Computed values

formula	symmetry	case	functional	remark	volume [Å^3/atom]	measured
lead zirconium tin oxide Pb<sub>2</sub>ZrSnO<sub>6</sub>	Pmm2	under biaxial strain of -1% in the (001) plane	PET-OMAD-S (machine-learned potential)	-	14	-
zirconium tantalum vanadium nitride ZrTa<sub>2</sub>VN<sub>4</sub>	Cmmm	pressurized to 3 GPa	DFT (PBE)	-	11	-
Sn5Ge3	Cm	Cm order with 62% unlike pairs	DFT (r2SCAN)	-	30	-
TaNbP2	Pmm2	+0.5% uniaxial strain along [100]	DFT (PBEsol)	-	16	-
ZrS<sub>2</sub> (zirconium disulphide)	Pca2<sub>1</sub>	ε_[100] = +1.5%, uniaxial	DFT (PBEsol)	-	20	-
strontium lead niobium oxide Sr<sub>2</sub>PbNbO<sub>6</sub>	P4/mmm	-	WC	-	15	-
ordered Cd<sub>0.75</sub>Zn<sub>0.25</sub>S	Cm	ε_[100] = +1.2%, uniaxial	DFT (PBEsol)	-	23	-
BiMnO<sub>3</sub> (bismuth manganese trioxide)	R3m	-	DFT (PBE)	-	13	-
AgCu2AuSn2	I4mm	at 3 GPa	DFT (PBE)	-	19	-
ZrGeO4	Cmmm	at 4.5 GPa	PW91	-	11	ZrGeO4 (I41/a) at ambient pressure: volume = 10.41 Å³/atom (diffraction)
indium gallium nitride In<sub>2</sub>GaN<sub>3</sub>	Cm	ε_[001] = +1.2%, uniaxial	DFT (PBE)	-	15	-
Ba<sub>2</sub>LaCu<sub>3</sub>O<sub>7</sub> (LaBCO)	Pmmm	under biaxial strain of -1.5% in the (001) plane	DFT (PBE)	-	14	-
In3GaO6	R-3	R-3 order with 50% unlike pairs	SevenNet-0+D3(BJ) (machine-learned potential)	-	12	-
Al2O3	R3m	-	DFT (r2SCAN)	-	9	Al2O3 (R-3c): volume = 8.47 Å³/atom (diffraction)
titanium(IV) oxide-II	Pbcn	ε_[001] = -0.5%, uniaxial	DFT (r2SCAN)	-	10	unstrained TiO2 (P42/mnm): volume = 10.38 Å³/atom (diffraction)
LuYCo4	F-43m	-1% uniaxial strain along [110]	PET-OMat-S (machine-learned potential)	-	15	-
B2 RuZr	-	under biaxial strain of +2.4% in the (001) plane	PET-OMAD-S (machine-learned potential)	-	17	unstrained RuZr (Pm-3m): volume = 17.16 Å³/atom (diffraction)
ordered InSe<sub>0.5</sub>S<sub>0.5</sub>	P-6m2	under biaxial strain of -1% in the (0001) plane	r2SCAN+rVV10	-	28	-
WSSe	R3m	-	r2SCAN+rVV10	-	19	-
intermetallic MoNi	R-3m	-	DFT (LDA)	-	13	-
indium gallium nitride InGa<sub>2</sub>N<sub>3</sub>	R3	under biaxial strain of -2.4% in the (0001) plane	SevenNet-0 (machine-learned potential)	-	13	-
Na2Hf3Cl8	R3m	+3% biaxial strain in the (11-20) plane	DFT (r2SCAN)	-	24	-
hafnium platinum nickel germanide Hf<sub>2</sub>PtNiGe<sub>2</sub>	P-4m2	-	DFT (PBEsol)	-	18	-
PbFe2O4	Ama2	-	DFT (PBEsol)	not the ground state	15	-